{"formula": "NbAlO4", "sg": "Pnc2", "observed": "NbAlO4 (C2/m): thermal conductivity = 2 W/(m K) (polycrystal, 90.6% dense, 298 K, laser flash with DSC heat capacity)", "xc": "r2SCAN", "lowest zone-center optical phonon frequency (negative if imaginary) [cm⁻¹]": 147.7, "mean κ_lat (T = 300 K) [W/m-K]": 6.278, "isotropic average of the lattice thermal conductivity tensor at room temperature in the absence of isotopic disorder [W/m-K]": 6.280}